Simulation summary

formula & symmetry & system & experimental value & method & atomic volume [A^3/atom] \\
\hline
tetragonal Cs5ClBr4 & I4/m, no. 87 & - & - & BLYP & 51.1 \\
trigonal BaSi2 & P-3m1 & -4.5% biaxial strain in the (0001) plane & unstrained BaSi2 (P-3m1): volume = 25.20 Å³/atom (diffraction) & PET-MAD-S 1.6 (machine-learned potential) & 24.0 \\